{"formula": "Mg2HfTiO6", "sg": "P4/mmm", "xc": "MACE-MPA-0 (machine-learned potential)", "V/N [Å³/atom]": 12.6}
{"formula": "AlInNSb", "sg": "No. 160", "case": "-1.5% [1-100] uniaxial strain", "xc": "PET-MAD-S 1.6 (machine-learned potential)", "V/N [Å³/atom]": 21.4}
{"formula": "delta-WN", "xc": "PBEsol", "V/N [Å³/atom]": 10.1, "measured": "volume = 10.23 Å³/atom (diffraction)"}
{"formula": "TiWSi2", "sg": "No. 166", "xc": "PBEsol", "V/N [Å³/atom]": 15.7}
{"formula": "Ni5PtFe2", "sg": "No. 47", "case": "(100)-plane biaxial strain: -3.6%", "xc": "PET-OMat-S (machine-learned potential)", "V/N [Å³/atom]": 11.1}
{"formula": "TiCs2Cl6", "sg": "No. 225", "case": "under an applied pressure of 4 GPa", "xc": "r2SCAN", "V/N [Å³/atom]": 25.6, "measured": "TiCs2Cl6 (Fm-3m) at ambient pressure: volume = 29.64 Å³/atom (diffraction)"}
{"formula": "CdSrF4", "sg": "No. 166", "xc": "PBEsol", "V/N [Å³/atom]": 14.5}
{"formula": "ZrSeTe", "sg": "No. 186", "xc": "PBE+D3(BJ)", "V/N [Å³/atom]": 26.9}
{"formula": "TiMoHf", "sg": "No. 62", "case": "under an applied pressure of 10 GPa", "xc": "r2SCAN+D3(BJ)", "V/N [Å³/atom]": 16.7}
{"formula": "Au3Ge", "sg": "Fm-3m", "xc": "PBEsol", "V/N [Å³/atom]": 17.5}
{"formula": "ordered Sn0.75Si0.25C", "sg": "No. 215", "case": "(001)-plane biaxial strain: -0.5%", "xc": "PBEsol", "V/N [Å³/atom]": 14.2}
{"formula": "CoTiGe", "sg": "No. 189", "case": "(11-20)-plane biaxial strain: -1.2%", "xc": "PBE", "V/N [Å³/atom]": 13.6}
{"formula": "NbScSr2O6", "sg": "No. 123", "xc": "PBEsol", "V/N [Å³/atom]": 13.1}
{"formula": "NiClI", "sg": "No. 160", "case": "under an applied pressure of 4 GPa", "xc": "PET-OMat-S+D3(BJ) (machine-learned potential)", "V/N [Å³/atom]": 21.0}
{"formula": "Pb2MgS2Se", "sg": "No. 71", "case": "(001)-plane biaxial strain: -1.2%", "xc": "PBE", "V/N [Å³/atom]": 24.6}
{"formula": "L12 PtNi3", "xc": "SevenNet-0 (machine-learned potential)", "V/N [Å³/atom]": 12.1}
{"formula": "ordered W0.25Mo0.75", "sg": "No. 10", "case": "(001)-plane biaxial strain: +1.5%", "xc": "PET-MAD-S 1.6 (machine-learned potential)", "V/N [Å³/atom]": 16.2}
{"formula": "AlScO3", "sg": "No. 155", "case": "(11-20)-plane biaxial strain: -0.75%", "xc": "MACE-MPA-0+D3(BJ) (machine-learned potential)", "V/N [Å³/atom]": 10.0, "measured": "unstrained AlScO3 (Pnma): volume = 9.30 Å³/atom (diffraction)"}
{"formula": "CdZnAsCl", "sg": "No. 187", "xc": "PET-OMAD-S (machine-learned potential)", "V/N [Å³/atom]": 24.3}
{"formula": "Al2NiRu", "sg": "No. 123", "xc": "PBEsol", "V/N [Å³/atom]": 12.6}
{"formula": "Pt5Se4", "sg": "No. 14", "case": "(001)-plane biaxial strain: -1.5%", "xc": "GFN1-xTB (tight binding)", "V/N [Å³/atom]": 19.3, "measured": "unstrained Pt5Se4 (P21/c): volume = 18.35 Å³/atom (diffraction)"}
{"formula": "rhombohedral NaAsF6", "sg": "R-3", "xc": "PBE+D4", "V/N [Å³/atom]": 12.8}
{"formula": "MoHfLi2O6", "sg": "No. 146", "case": "-1.5% [0001] uniaxial strain", "xc": "PBEsol", "V/N [Å³/atom]": 10.5}
{"formula": "Sc5InN6", "sg": "C2/m", "xc": "LDA", "V/N [Å³/atom]": 11.1}